Computed values

Task: estimate the r2SCAN meta-GGA result for ScPdSn (P-62c).
Answer: unit-cell parameter a 7.462 Å and lattice parameter c 7.256 Å
In experiments on it, a = 7.475 Å (X-ray diffraction).

Q: What does r2SCAN meta-GGA give for Al substituting for Zn in Hf4ZnInN2 (P-6m2) (1 in 4)?
A: The unit-cell parameter a is 3.229 Å, the lattice parameter c is 14.30 Å, the average of the 12 shortest interatomic distances from the doping site is 3.067 Å and the relative change in volume per atom is 0.205 %.

Task: estimate the r2SCAN meta-GGA result for O at the F position (site 2 of 6) in Ag3SbF12 (No. 2) (1 in every 24 substituted).
Answer: unit-cell parameter a 5.304 Å, b 5.735 Å, lattice parameter c 7.883 Å, average of the 2 shortest interatomic distances from the doping site 1.994 Å and relative change in volume per atom -1.190 %

Task: estimate the r2SCAN meta-GGA result for Cl substituting for S in Rb4SSe (P4/mmm) (25% Cl).
Answer: unit-cell parameter a 5.649 Å, lattice parameter c 7.972 Å, average of the 8 shortest interatomic distances from the doping site 3.571 Å and relative change in volume per atom 2.861 %

Task: estimate the r2SCAN meta-GGA result for In5Ga2As7 (P1).
Answer: unit-cell parameter a 4.225 Å, b 7.322 Å and lattice parameter c 12.70 Å

Task: estimate the r2SCAN meta-GGA result for Li2BaSiTe4 (I-42m).
Answer: unit-cell parameter a 7.565 Å and lattice parameter c 8.918 Å

Task: estimate the GGA-PBEsol result for Ni substituting for Rh in MnRhSi (Pnma) (12.5% Ni).
Answer: unit-cell parameter a 5.830 Å, b 3.742 Å, lattice parameter c 7.144 Å, average of the 4 shortest interatomic distances from the doping site 2.309 Å and relative change in volume per atom -1.688 %

Q: What does r2SCAN meta-GGA give for Au at the Pd position (site 2 of 2) in CaPd6In6 (No. 71) (x_Au = 8.33%)?
A: The unit-cell parameter a is 5.645 Å, the b is 9.089 Å, the lattice parameter c is 9.774 Å, the average of the 10 shortest interatomic distances from the doping site is 2.872 Å and the relative change in volume per atom is 0.894 %.

Q: What does r2SCAN meta-GGA give for CrP2 (C2/m)?
A: The unit-cell parameter a is 8.130 Å, the b is 3.007 Å, the lattice parameter c is 7.059 Å, the mass per unit volume is 5.037 g/cm3, the nearest-neighbor distance averaged over all atoms is 2.297 Å and the angle between the a and c axes of the conventional cell is 119.5 degrees.
Measurements on it find a = 8.213, b = 3.034, c = 7.098 Å (on the paper's own axes).

Q: What does r2SCAN meta-GGA give for Cs2BaSn2S4 (No. 12)?
A: The unit-cell parameter a is 18.48 Å, the b is 4.196 Å and the lattice parameter c is 8.908 Å.

Task: estimate the GGA-PBEsol result for Rh substituting for Co in ZrIrCo4 (F-43m) (1 in 16).
Answer: unit-cell parameter a 6.726 Å, average of the 6 shortest interatomic distances from the doping site 2.443 Å and relative change in volume per atom 1.546 %

Q: What does r2SCAN meta-GGA give for S at the N position (next to 6 Ti) in Ti5Hf2C2N5 (No. 2) (1 in every 10 substituted)?
A: The unit-cell parameter a is 3.141 Å, the b is 6.975 Å, the lattice parameter c is 7.608 Å, the average of the 6 shortest interatomic distances from the doping site is 2.358 Å and the relative change in volume per atom is 3.689 %.

Task: estimate the HSE06 hybrid DFT result for a nanosheet of Bi2STeI2.
Answer: unit-cell parameter a 4.281 Å, b 7.563 Å and thickness between the outermost atoms 3.879 Å

Task: estimate the r2SCAN meta-GGA result for YZrPSe (No. 160).
Answer: unit-cell parameter a 3.829 Å, lattice parameter c 20.30 Å, mass per unit volume 5.606 g/cm3, nearest-neighbor distance averaged over all atoms 2.689 Å and shortest interatomic distance 2.588 Å

Task: estimate the r2SCAN meta-GGA result for Bi substituting for Sb in AgCu2SbSe4 (I-42m) (1 in 4).
Answer: unit-cell parameter a 5.842 Å, lattice parameter c 11.42 Å, average of the 4 shortest interatomic distances from the doping site 2.713 Å and relative change in volume per atom 0.861 %

Q: What does r2SCAN meta-GGA give for YCoGe2 (No. 63)?
A: The unit-cell parameter a is 4.138 Å, the b is 16.45 Å, the lattice parameter c is 4.116 Å, the mass per unit volume is 6.947 g/cm3, the nearest-neighbor distance averaged over all atoms is 2.478 Å and the shortest interatomic distance is 2.238 Å.

Task: estimate the r2SCAN+rVV10 result for P at the Sb position (site 2 of 3) in hexagonal Sb2Te (No. 164) (1 in every 24 substituted).
Answer: unit-cell parameter a 4.295 Å, lattice parameter c 17.77 Å, average of the 6 shortest interatomic distances from the doping site 3.013 Å and relative change in volume per atom -0.905 %

Task: estimate the GGA-PBEsol result for rhombohedral antimony.
Answer: unit-cell parameter a 4.319 Å and lattice parameter c 11.06 Å
Experimentally, it has a = 4.3, c = 11.24 Å (A7, hexagonal axes).

Task: estimate the r2SCAN meta-GGA result for Pb at the Ag position (13-fold site) in Ag2Cu (No. 129) (1 in every 16 substituted).
Answer: unit-cell parameter a 2.950 Å, lattice parameter c 10.86 Å, average of the 13 shortest interatomic distances from the doping site 2.927 Å and relative change in volume per atom 2.695 %

Q: What does GGA-PBEsol give for Au at the Ni position (site 3 of 4) in Fe2PdNi9 (No. 123) (1 in every 36 substituted)?
A: The unit-cell parameter a is 3.547 Å, the lattice parameter c is 10.55 Å, the average of the 12 shortest interatomic distances from the doping site is 2.554 Å and the relative change in volume per atom is 1.372 %.

Q: What does r2SCAN meta-GGA give for Mo at the Zr position (next to 3 Si and 4 Zn) in Zr2ZnSi (No. 5) (1 in every 14 substituted)?
A: The unit-cell parameter a is 3.788 Å, the b is 10.06 Å, the lattice parameter c is 3.786 Å, the average of the 7 shortest interatomic distances from the doping site is 2.751 Å and the relative change in volume per atom is -1.921 %.

Q: What does r2SCAN meta-GGA give for Ru at the Fe position (site 1 of 3) in FeGa (No. 166) (1 in every 13 substituted)?
A: The unit-cell parameter a is 12.52 Å, the lattice parameter c is 7.772 Å, the average of the 12 shortest interatomic distances from the doping site is 2.590 Å and the relative change in volume per atom is 1.908 %.

Task: estimate the r2SCAN meta-GGA result for Ir2CuAl4 (No. 166).
Answer: unit-cell parameter a 4.212 Å and lattice parameter c 19.96 Å

Q: What does r2SCAN meta-GGA give for Nb3S5 (No. 1)?
A: The unit-cell parameter a is 5.836 Å, the b is 7.149 Å and the lattice parameter c is 7.919 Å.